{"compound": "LaBi2FeO6", "space_group": "R3", "system": "15 GPa", "method": "PBEsol", "calculated energy band gap [eV]": 0.8}
{"compound": "AlTaO4", "space_group": "Pc", "method": "MS2", "calculated energy band gap [eV]": 3.4}
{"compound": "Co4GeTi", "space_group": "P-6m2", "method": "LDA", "calculated energy band gap [eV]": 0.0}
{"compound": "SnSSe", "space_group": "C2/m", "system": "[010] axis strained uniaxially by -1%", "measured": "SnSSe (alloy, P-3m1): band gap 1.59 eV (nanostructure, diffuse reflectance)", "method": "r²SCAN+rVV10", "calculated energy band gap [eV]": 0.9}
{"compound": "AlB2N3", "space_group": "P-6m2", "method": "revPBE+D3(BJ)", "calculated energy band gap [eV]": 0.0}
{"compound": "ZnPb3", "space_group": "P6_3/mmc", "method": "MS2", "calculated energy band gap [eV]": 0.0}
{"compound": "ordered Ge0.75Si0.25", "space_group": "Pmn2_1", "system": "[001] axis strained uniaxially by +1.5%", "method": "PBEsol", "calculated energy band gap [eV]": 0.0}
{"compound": "ordered InSe0.5S0.5", "system": "2D sheet", "method": "HSE06@PBE", "calculated energy band gap [eV]": 2.2}
{"compound": "YAl3O6", "space_group": "R-3", "method": "HSE03", "calculated energy band gap [eV]": 6.5}
{"compound": "W3Ti2", "space_group": "I4/mmm", "method": "PBEsol", "calculated energy band gap [eV]": 0.0}
{"compound": "KInF4", "space_group": "I-4m2", "method": "B3LYP", "calculated energy band gap [eV]": 6.5}
{"compound": "Rb2CaHfSe4", "space_group": "C2/m", "method": "GLLB-SC", "calculated energy band gap [eV]": 2.2}
{"compound": "Mn3Fe3Sn2", "space_group": "P-6m2", "system": "(0001) plane strained biaxially by -1.5%", "method": "PBE", "calculated energy band gap [eV]": 0.0}
{"compound": "ordered AlP0.5Sb0.5", "space_group": "P3m1", "system": "[11-20] axis strained uniaxially by -2%", "method": "LDA", "remark": "doubtful: the gap is so narrow that the bands may be crossed or inverted", "calculated energy band gap [eV]": 0.1}
{"compound": "TaNbC2", "space_group": "P-6m2", "system": "+1.2% biaxial strain in the (11-20) plane", "method": "PBEsol", "calculated energy band gap [eV]": 0.0}
{"compound": "Ta3VO10", "space_group": "Pm", "method": "PBEsol", "calculated energy band gap [eV]": 0.8}
{"compound": "LiAg3O2", "space_group": "Ibam", "system": "shear strain of +1.12% between the [010] and [001] directions", "method": "PBEsol", "calculated energy band gap [eV]": 0.8}
{"compound": "InGaAlSb3", "space_group": "Imm2", "system": "[001] axis strained uniaxially by -0.5%", "method": "PBE+D3", "remark": "doubtful: the gap is so narrow that the bands may be crossed or inverted", "calculated energy band gap [eV]": 0.1}
{"compound": "cubic Sr2ZnMoO6", "system": "(110) plane strained biaxially by -1%", "measured": "unstrained Sr2ZnMoO6 (I4/m): band gap 2.7 eV (powder, diffuse reflectance)", "method": "PBE", "calculated energy band gap [eV]": 2.1}
{"compound": "BiSbS3", "space_group": "Cm", "method": "LDA", "calculated energy band gap [eV]": 0.4}
{"compound": "NbMoCSi", "space_group": "R3m", "system": "(11-20) plane strained biaxially by -3.6%", "method": "LDA", "calculated energy band gap [eV]": 0.0}
{"compound": "Sr2ZnN2", "space_group": "I4/mmm", "system": "(100) plane strained biaxially by -1%", "method": "HSE06@PBE", "calculated energy band gap [eV]": 1.8}
{"compound": "NbTi2MoN4", "space_group": "P4/mmm", "system": "2 GPa", "method": "PBE", "calculated energy band gap [eV]": 0.0}
{"compound": "AlGaO3", "space_group": "R32", "measured": "AlGaO3 (alloy, R-3c): band gap 6.45 eV (film, XPS energy-loss onset)", "method": "PBEsol", "calculated energy band gap [eV]": 4.0}